Simulation summary

Formula & Symmetry & Case & Method & Volume [Å³ per atom] & expt. \\
\hline
cubic perovskite ZnRbF$_{3}$ & - & - & PET-OMAD-S (machine-learned potential) & 13.9 & ZnRbF3 (P63/mmc): volume 14.50 Å³/atom (diffraction) \\
Mo & - & - & LDA & 15.1 & volume 15.59 Å³/atom (diffraction) \\
Zn$_{2}$MgSSe$_{2}$ & #119 & - & PET-OMat-S (machine-learned potential) & 23.5 & - \\
antifluorite Li$_{2}$Se & - & - & GGA-PBEsol & 17.5 & volume 18.05 Å³/atom (diffraction) \\
GaAuLa & #194 & - & PET-OMat-S (machine-learned potential) & 23.9 & - \\
Al$_{2}$GaInP$_{4}$ & #121 & - & PET-OMAD-S+D3(BJ) (machine-learned potential) & 20.9 & - \\
Pd$_{2}$LaGe$_{2}$ & #139 & - & GGA-PBEsol & 19.0 & - \\
AuCs & #221 & (001) biaxial strain, ε = +1% & PBEsol+D3(BJ) & 33.2 & unstrained AuCs (Pm-3m): volume 38.71 Å³/atom (diffraction) \\